Computed values

* bcc Nb, -1.5% uniaxial deformation along [001]: vdW-DF2 density of states within about 0.2 eV of the Fermi level 1.710 states/eV per atom, mean Fermi velocity 5.019 10⁵ m/s, Drude plasma energy (mean over directions) 8.607 eV, Drude plasma energy (in the basal plane) 8.564 eV, Drude plasma energy (along c) 8.694 eV, resistivity times mean free path, ρλ (mean over directions) 4.122 10⁻¹⁶ Ω m²; vs experiment: unstrained Nb (Im-3m): plasma energy = 7.21 eV (from infrared Drude fit, optical), plasma energy = 7.91 eV (from infrared Drude fit, optical), product of resistivity and mean free path = 3.7 10⁻¹⁶ Ω m² (the empirical constant of Goodman and Kuhn)
* ScInSe2 in P63/mmc: r2SCAN-L volume 26 Å³ per atom
* SrAgPt2Sn in I-4m2, at the lattice parameters of SrMgPt2Sn: r2SCAN resistivity from phonons at 300 K (in the basal plane) 19.24 μΩ cm, resistivity from phonons at 300 K (along c) 21.41 μΩ cm, electron-phonon coupling constant λ 0.473, electrons' mean free path at 300 K 7.405 nm
* AcHgO6I in P312: r2SCAN+rVV10 volume 16 Å³ per atom
* Y2LiSi2 in P4/mbm: AM05 computed band gap 0.0 eV
* Cu2GaBS4 in I-4: r2SCAN density 4.289 g/cm³, mean distance to the nearest neighbour 2.075 Å, lattice constant a 5.139 Å, lattice constant c 9.846 Å, mean distance from B to its 4 nearest neighbours 1.947 Å, mean distance from Ga to its 4 nearest neighbours 2.287 Å
* D019 Fe3Ga in P63/mmc, -0.8% uniaxial strain along [0001]: PBEsol magnetic moment 1.6 μB per atom
* NbZr3Ti2N6 in P-3m1: vdW-DF-cx density of states within about 0.4 eV of the Fermi level 0.390 states/eV per atom
* Cd3HgS3Te in R3m: Stillinger-Weber (force field) (remark: without LO-TO splitting) highest zone-center phonon 360 cm⁻¹
* GaBP2 in P-4m2: PBEsol elastic Debye temperature 618.9 K
* KB3S5 in P1: HSE06 computed smallest direct gap 3.599 eV
* NaCuHgSnSe4 in I-4, biaxially strained by -1.2% in the (110) plane: r2SCAN energy relative to the unstrained cell 1.899 meV/atom, mean in-plane stress, positive in tension -0.922 GPa
* Zn2GaPN4 in I-4: HSE06 volume 11 Å³ per atom
* β-HfMo2O8 in C2/c, +3% uniaxial deformation along [100]: HISS computed smallest direct gap 5.355 eV, energy relative to the unstrained cell 3.935 meV/atom, uniaxial stress, positive in tension 3.281 GPa
* SrAgO2 in P4/mmm, under uniaxial strain of +1.6% in the [001] direction, other dimensions fixed: r2SCAN mean distance to the nearest neighbour 2.251 Å, shortest distance from Sr to its first shell of neighbours 2.706 Å, longest distance from Sr to its first shell of neighbours 2.706 Å
* HfRh2Ga in I4/mmm: PBEsol computed band gap 0.0 eV